Simulation summary

At the PBEsol level, ordered In0.4Ga0.6N (space group R3m, #160) (-3.6% biaxial strain in the (0001) plane) shows a volume of 12 Å³/atom.

At the PBE level, TiTaCo2 intermetallic (space group P4/mmm, #123) shows a volume of 14 Å³/atom.

At the rev-vdW-DF2 level, MgGeO2 (space group P4mm, #99) shows a volume of 14 Å³/atom.

At the SevenNet-0 (machine-learned potential) level, Mg5ZnO6 (space group C2/m) (+1% biaxial strain in the (001) plane) shows a volume of 10 Å³/atom.

At the PBEsol level, ordered In0.75Al0.25N (space group Pc, #7) (-1% biaxial strain in the (001) plane) shows a volume of 14 Å³/atom.

According to MACE-MPA-0+D3(BJ) (machine-learned potential), Bi2Sb2SeTe5 (space group R3m, #160) (-2.25% biaxial strain in the (0001) plane) has a volume of 31 Å³/atom.

According to optB88-vdW, ScB2As3 (space group P-6m2) has a volume of 18 Å³/atom.

At the PET-OMat-S (machine-learned potential) level, TiZrCN (space group R3m, #160) shows a volume of 11 Å³/atom.

According to rev-vdW-DF2, zirconium tungsten carbide (ZrWC2) (space group P-6m2, #187) has a volume of 12 Å³/atom.

According to PBE, AgInPCl (space group P-6m2, #187) (at 2 GPa) has a volume of 25 Å³/atom.

At the PBE level, yttrium gallium nitride (YGa3N4) (space group Pm-3m, #221) shows a volume of 11 Å³/atom.

According to SevenNet-0+D3(BJ) (machine-learned potential), Nb2O5 (space group Pmmn) (+2.25% biaxial strain in the (010) plane) has a volume of 15 Å³/atom. In the lab, unstrained Nb2O5 (C2/c) shows a volume of 11.91 Å³/atom (diffraction).